Simulation summary

sX-LDA gives MgSiP2 in Pna21 a calculated minimum direct band gap of 2.224 eV. As measured, MgSiP2 (chalcopyrite, I-42d) has a band gap of 2.34 eV (UV-vis-NIR transmittance).

LDA predicts that rhombohedral magnesium germanium nitride in R3̄m (+1% uniaxial strain along [11-20], other dimensions held) has a calculated minimum direct band gap of 2.641 eV. In the lab, MgGeN2 (Pna21) shows a band gap of 4.28 eV (film, optical transmittance).